DFT results

compound; symmetry; system; functional; volume [Å³/atom]; experimental value
MoNbS2Se2; P3m1, No. 156; -; PBE+D3(BJ); 19.1; -
Al6CoRu3; P3m1, No. 156; -; DFT-PBEsol; 14.8; -
HgAg2O2; I4/mmm, No. 139; -; DFT-PBE; 16.6; HgAg2O2 (P43212): volume 16.05 Å³/atom (diffraction)
Nb2Ti4C3N3; Pm, No. 6; biaxially strained by +0.8% in the (001) plane; SevenNet-l3i5 (machine-learned potential); 10.5; -
VTa3S10; P4mm, No. 99; at 4 GPa; DFT-PBE; 30.7; -
ordered In0.4Ga0.6As; R3m, No. 160; -; DFT-PBEsol; 24.9; -
ReCl6; R-3; -2% uniaxial strain along [0001]; rev-vdW-DF2; 23.3; -
ordered CdS0.5Se0.5; P3m1, No. 156; biaxially strained by +1.5% in the (11-20) plane; MACE-MPA-0 (machine-learned potential); 28.7; -
zinc-blende GaP; F-43m; -; RPBE+D3; 21.1; volume 20.24 Å³/atom (diffraction)
In3N2P; P3m1, No. 156; -; PET-OMat-S (machine-learned potential); 19.2; -
SnZrSr2O6; I4/m, No. 87; -; SevenNet-0 (machine-learned potential); 14.1; -
CrWGe2Si2; Amm2, No. 38; biaxially strained by +1% in the (001) plane; SevenNet-0 (machine-learned potential); 14.0; -
AlGa2N2P; P3m1, No. 156; -; PET-MAD-S 1.6 (machine-learned potential); 13.6; -
WMoCuAl5; P4/mmm; +0.8% biaxial strain in the (001) plane; PW91; 15.0; -
CuCoFe2; Pmmm, No. 47; -; DFT-PBEsol; 11.0; -
ordered Ba0.5Sr0.5TiO3; Fm-3m, No. 225; -; CHGNet 0.3.0 (machine-learned potential); 12.7; -
ordered PbS0.25Se0.5Te0.25; Cm, No. 8; biaxially strained by -0.75% in the (100) plane; DFT-PBEsol; 28.7; -
InN; -; -; DFT (LDA); 15.0; volume 15.39 Å³/atom (diffraction)
AgAuRh2; P2/m, No. 10; -; DFT-PBEsol; 15.1; -
PbLi2GeS4; I-4, No. 82; biaxially strained by -1% in the (001) plane; SevenNet-0 (machine-learned potential); 24.3; -
MnCoFe2; P4/mmm, No. 123; -; MACE-MPA-0 (machine-learned potential); 11.2; -
TlCr2; I4/mmm, No. 139; biaxially strained by -3% in the (001) plane; DFT-PBE; 15.2; -
MnCaSO2; P4/mmm, No. 123; -; PET-OMat-S (machine-learned potential); 14.6; -
CuPt-ordered InAs0.5Sb0.5; -; -; PET-OMAD-S (machine-learned potential); 31.4; -
Li2NbAsO6; R3; +3% uniaxial strain along [0001]; DFT-PBE; 11.1; -
WSnO5; Cc, No. 9; at 2 GPa; MS2; 11.8; -
AlLiSi; P4/nmm, No. 129; -; SevenNet-l3i5 (machine-learned potential); 18.0; AlLiSi (F-43m): volume 17.38 Å³/atom (diffraction)
ordered Cd0.4Zn0.6S; R3m, No. 160; biaxially strained by +1.2% in the (0001) plane; DFT-PBEsol; 21.7; -
GeBi2Sb2Se7; P-3m1, No. 164; -; DFT (LDA); 25.7; -
Cu2SrSb2; P4/nmm, No. 129; -; DFT-PBEsol; 21.8; -
SnO2; P3_121, No. 152; -; SevenNet-l3i5 (machine-learned potential); 18.0; SnO2 (P42/mnm): volume 11.91 Å³/atom (diffraction)
AlBP2; R3m, No. 160; -; PW91; 16.4; -